## tetragonal W2Mo (I4/mmm)
PBE+SOC results
V/N: 15.9 A^3/atom

## tetragonal RbO2 (I4/mmm)
PBEsol results
V/N: 18.8 A^3/atom
experiment: volume 21.23 Å³/atom (diffraction)